DFT results

Formula	Space group	experimental value	Theory	Result
CeNBr(001) surface	P4/nmm	-	r²SCAN+rVV10	ionization energy 6.63 eV
silver indium telluride (Ag2InTe3)	Cc	-	HSE06	computed band gap 0.00 eV
Y-Ru-Ga compound YRuGa3	Pm-3m	-	r²SCAN	density 7.63 g/cm³; energy above competing phases 12 meV/atom; cohesive energy 4.42 eV/atom; states at Fermi level 0.33 per eV per atom
CaPtCu4	P-6m2	-	r²SCAN	magnetic moment 0.00 μB per atom
Zr9Co7In14	Fm-3m	-	r²SCAN+rVV10	magnetic moment 0.09 μB per atom
PdSeO4	C2/c	-	r²SCAN	shear modulus 12 GPa; Young's modulus 31 GPa
In2TeSe4	I4/m	-	r²SCAN	shear modulus 15 GPa; Young's modulus 37 GPa
In6S7	P21/m	band gap = 0.93 eV (optical band-edge spectroscopy)	HSE06	computed band gap 0.81 eV